Calculated properties

cubic perovskite KMnCl3 by hybrid DFT (HSE06) → net spin moment 0.00 Bohr magnetons per atom
intermetallic Mg2Co2Pb [P4/mbm, No. 127] by hybrid DFT (HSE06) (remark: doubtful: the cell isn't fully relaxed) → net spin moment 0.75 Bohr magnetons per atom
PrMnSi (praseodymium manganese silicide) [P4/nmm, No. 129] by DFT (PBEsol) → net spin moment 1.30 Bohr magnetons per atom
ordered MnFe2Si0.5Ge0.5 [P4/mmm, No. 123] by optB88-vdW → net spin moment 0.75 Bohr magnetons per atom
intermetallic Fe5Co [P2/m, No. 10] by rMS-RPBEl → net spin moment 2.34 Bohr magnetons per atom
VMo2PtTe8 (vanadium molybdenum platinum telluride) [P2/m, No. 10] by LDA (VWN) → net spin moment 0.12 Bohr magnetons per atom
MnGe (manganese germanide) [P6/mmm, No. 191], ferromagnetic (0001) planes stacked antiferromagnetically by LDA+SOC → net spin moment 0.00 Bohr magnetons per atom [measured: MnGe (cubic B20 (FeSi type), P213): saturation moment per atom 1 μB (ceramic, high-field magnetisation)]
τ-MnAl [P4/mmm] by r2SCAN+SOC → net spin moment 1.35 Bohr magnetons per atom
C8H24N6NiO4 [P-1, No. 2] by rVV10 → net spin moment 0.05 Bohr magnetons per atom
intermetallic Ag3CuRu2 [Amm2, No. 38] by DFT (PBEsol) → net spin moment 0.00 Bohr magnetons per atom
FeSn2 [I4/mcm], -1.6% biaxial strain in the (001) plane by DFT (PBEsol) → net spin moment 0.44 Bohr magnetons per atom
B2 MnPd, -2.4% equibiaxial strain in (001) by DFT (r2SCAN) (remark: not the ground state) → net spin moment 2.31 Bohr magnetons per atom
Y2Co6Al3B [P-6m2], -3% uniaxial strain along [0001], other dimensions held by hybrid DFT (HSE06) (remark: doubtful) → net spin moment 0.68 Bohr magnetons per atom
intermetallic Pd3Co4Ni [Pm, No. 6] by DFT (r2SCAN) → net spin moment 1.19 Bohr magnetons per atom
intermetallic FeCu2Au [R-3m, No. 166], lattice fixed to that of FePd2Au by vdW-DF-cx → net spin moment 0.73 Bohr magnetons per atom
PtV2Ge4 (platinum vanadium germanide) [R-3m, No. 166], lattice fixed to that of PtNi2Ge4 by DFT-LDA → net spin moment 0.00 Bohr magnetons per atom
CoRhPt4 [Cmmm] by TM → net spin moment 0.54 Bohr magnetons per atom
VO2 [P21/c] by DFT (r2SCAN) → net spin moment 0.33 Bohr magnetons per atom
Cs2MnF6 (cesium manganese fluoride) [P-3m1, No. 164], +2% equibiaxial strain in (0001) by DFT (r2SCAN) → net spin moment 0.33 Bohr magnetons per atom
Sc4CoCu3 [P4/mmm], -1.2% biaxial strain in the (001) plane by DFT (PBEsol) (remark: doubtful) → net spin moment 0.04 Bohr magnetons per atom
intermetallic Ba2Mg4CoPt [Pm, No. 6] by SOGGA11 → net spin moment 0.08 Bohr magnetons per atom
CoN2 (cobalt nitride) [P21/c, No. 14], lattice fixed to that of IrN2 by SCAN+rVV10 → net spin moment 0.35 Bohr magnetons per atom
Fe3Pt [Cmmm], on the lattice of Fe3Ni by DFT (PBEsol) → net spin moment 1.65 Bohr magnetons per atom [measured: unstrained Fe0.75Pt0.25 (Pm-3m): saturation moment per atom 2.15 μB]
MnFeCo3PtNi2 [P2/m], +1.2% biaxial strain in the (001) plane by HSE12 → net spin moment 1.90 Bohr magnetons per atom
TiCrFe2Ir2Al2 [P-4m2, No. 115] by WC (remark: not the ground state) → net spin moment 0.25 Bohr magnetons per atom
ordered Hf0.5Zr0.5Fe2 [F-43m, No. 216], +2% [001] uniaxial strain by hybrid DFT (HSE06) → net spin moment 1.31 Bohr magnetons per atom
intermetallic MnFe2 [Fmmm, No. 69], +1.6% equibiaxial strain in (001) by DFT (r2SCAN) → net spin moment 1.84 Bohr magnetons per atom
intermetallic Co5Ni3 [Cmmm, No. 65], +0.75% [100] uniaxial strain by DFT (r2SCAN) → net spin moment 1.40 Bohr magnetons per atom
Ca3RuFe2O9 (calcium ruthenium iron oxide) [P4/mmm, No. 123] by DFT (r2SCAN) → net spin moment 0.69 Bohr magnetons per atom
CaLa2RhO6 (calcium lanthanum rhodium oxide) [R-3, No. 148], -0.75% equibiaxial strain in (0001) by OFR2 → net spin moment 0.10 Bohr magnetons per atom
W3VS8 (tungsten vanadium sulfide) [P-6m2, No. 187] by BEEF-vdW → net spin moment 0.08 Bohr magnetons per atom
ZrV2SeS5 [Cm, No. 8] by r2SCAN+rVV10 → net spin moment 0.23 Bohr magnetons per atom